{"formula": "β-gallium selenide", "sg": "P6_3/mmc", "xc": "DFT-HSE06", "calculated band gap [eV]": 1.88, "measured": "band gap 1.94 eV (photoconductivity onset)"}
{"formula": "RaGe7N10", "sg": "Pc", "xc": "DD-RSH-CAM with spin-orbit coupling", "calculated band gap [eV]": 4.47}